Calculated properties

formula  space group  case  method  remark  result  measured
SiTe  R3m  -  r²SCAN+rVV10  -  formation energy from the elements 0.24 eV per atom  -
In$_{3}$HgZr$_{2}$  Cmmm  -  DFT (r2SCAN)  -  G-modulus 49 GPa; elastic modulus 125 GPa  -
Bi2ZrO5  Pnma  -  DFT (r2SCAN)  -  atomic volume 13.4 Å3/atom  -
fergusonite LaNbO4  C2/c  -  r²SCAN+rVV10  -  magnetic moment per atom 0.00 μB/atom  -
RuTi$_{3}$O$_{8}$  Immm  -  r²SCAN+rVV10  -  volumetric mass density 4.94 g/cm^3; signed distance to the hull of all other phases (positive above) 44 meV atom⁻¹; crystal binding energy relative to isolated atoms 6.47 eV per atom  -
Ga$_{2}$Mg$_{6}$La  P4/mmm  (112) slab  RPBE  -  ΔE_O (RPBE) -1.84 eV  -
Zn2TeSe  I-42d  -  r²SCAN+rVV10  -  bulk modulus B$_{0}$ 59 GPa  -
Ga$_{2}$GeS  I-42d  -  r²SCANh  -  computed direct band gap 1.71 eV; computed fundamental gap including spin–orbit effects 1.69 eV; volumetric mass density 4.62 g/cm^3; signed distance to the hull of all other phases (positive above) 9 meV atom⁻¹  -
Zr$_{3}$As  P4$_{2}$/n  (110) slab  the study of adsorption in HSE06+D4 (starting from r²SCAN's structures)  -  adsorption energy ΔE_H calculated with HSE06+D4 -1.15 eV; adsorption energy ΔE_N calculated with HSE06+D4 -2.45 eV; ΔE_H* − ΔE_N* at the HSE06-D4 level 1.30 eV  -
AuLaBaS$_{3}$  Pnma  -  the study of doping limits (r²SCAN, against HSE06's band edges)  -  p-type doping limit above the VBM 1.08 eV; n-type doping limit (E$_{CBM}$ − E$_{F}$) 0.826 eV  -
Bi$_{3}$Nd$_{4}$  I-43d  -  DFT (r2SCAN)  -  bulk modulus B$_{0}$ 56 GPa  -
ordered CdSnSb$_{0.5}$As$_{1.5}$  C2  Ag at an interstitial site  the study of a defect (r²SCAN+rVV10, against HSE06's band edges)  -  mid-gap defect formation energy in the most favourable chemical-potential limit 0.77 eV; interstitial E$_{f}$ at E$_{F}$ = E$_{g}$/2 (elemental chemical potential) 0.76 eV  -
ordered Mg$_{0.5}$Hg$_{0.5}$O  R-3m  -  B3LYP  -  computed E$_{g}$ 3.74 eV  -
PdFe$_{3}$Sb$_{8}$  P2/m  (110) slab  PET-MAD  -  adsorption energy of intact H$_{2}$O from a machine-learned potential, with geometries optimized by the same potential -0.48 eV  -
GaAl3  Pm-3m  -  DFT (r2SCAN)  -  computed E$_{g}$ 0.00 eV  -
SnCa$_{6}$O$_{8}$  Fm-3m  -  DFT (r2SCAN)  -  mean linear thermal expansion coefficient at 300 K within the full quasi-harmonic approximation (r2SCAN) 11.2 ppm/°C; percentage of the positive CTE contribution offset by negative-Grüneisen modes at 300 K (r2SCAN) 0.00 %  -
GaI$_{3}$O$_{9}$  P6$_{3}$  -  hybrid DFT (HSE06)  -  computed direct band gap 4.93 eV  band gap = 3.94 eV (powder, optical measurement)
wurtzite HgTe  P63mc  -  r²SCAN+rVV10  -  magnetic moment per atom 0.00 μB/atom  -
zinc-blende InSb  F-43m  -  DFT (r2SCAN)  -  G-modulus 23 GPa; elastic modulus 58 GPa  shear modulus = 22.1 GPa (isotropic average of measured elastic constants), Young's modulus = 61.9 GPa (zincblende, isotropic polycrystal average)
GaPO$_{4}$  C222$_{1}$  -  hybrid DFT (HSE06)  -  atomic volume 14.9 Å3/atom  volume = 13.89 Å³/atom (diffraction)
SnGaY$_{2}$  Amm2  -  r²SCAN+rVV10  -  G-modulus 50 GPa; elastic modulus 123 GPa  -
Ba3InN  Pm-3m  -  hybrid DFT (HSE06)  -  computed E$_{g}$ 0.00 eV  -
In$_{3}$Ni$_{2}$Sr$_{3}$  C2/m  (100) slab  DFT (r2SCAN)  -  r2SCAN molecular adsorption energy of H$_{2}$O -0.80 eV  -
Mg2HgTe3  Cmc21  -  DFT (r2SCAN)  -  magnetic moment per atom 0.00 μB/atom  -
FeTaSi  Pnma  -  DFT (r2SCAN)  -  magnetic moment per atom 0.00 μB/atom  -
ordered Sn$_{0.25}$Ge$_{0.5}$Si$_{0.25}$  I-42d  P at an interstitial site  a hydrogen-like model (on r²SCAN's band mass)  a hydrogen-like estimate  acceptor CTL w.r.t. VBM 0.01 eV; deepest defect level measured from the nearest band edge 0.01 eV  -
NbK$_{2}$F$_{6}$  P-3m1  -  r²SCAN+rVV10  -  formation energy from the elements -3.29 eV per atom  -
GaAuBa  P6$_{3}$/mmc  -  DFT-LDA  -  volumetric mass density 8.55 g/cm^3; signed distance to the hull of all other phases (positive above) 69 meV atom⁻¹; electronic DOS g(E$_{F}$) 0.70 per eV per atom  -
GdFeNi4  P-6m2  (21-31) surface  DFT (r2SCAN)  -  surface formation energy 2.01 J/m^2  -
MnMgSi$_{2}$O$_{6}$  C2/c  -  harmonic phonons (r²SCAN+U, with PBEsol+U's Born charges)  -  r2SCAN+U frequency of the lowest zone-center optical mode (imaginary reported as negative) 104 cm⁻¹; max. phonon frequency at q = 0 (r2SCAN+U, without NAC) 1054 cm⁻¹; lowest phonon frequency at cell-doubling wave vectors (r2SCAN+U, negative if imaginary) 47 cm⁻¹; r2SCAN+U most negative phonon frequency (0 if no imaginary modes) 0 cm⁻¹; highest r2SCAN+U phonon frequency 1140 cm⁻¹; average vibrational frequency from r2SCAN with a Hubbard U correction 472 cm⁻¹  -
CdAg$_{2}$SiSe$_{2}$S$_{2}$  Pc  (010) slab  DFT (r2SCAN)  -  surface formation energy 0.24 J/m^2  -
Pd$_{7}$Rh  Fm-3m  -  DFT (r2SCAN)  -  mean E$_{vac}$ for a set of vacancies 1.12 eV  -